Benchmark for K2AgSbS4 (Pnn2)

Volume. Calculations give 26.3 Å³/atom with r²SCAN+rVV10. Measurements give 27.04 Å³/atom (diffraction).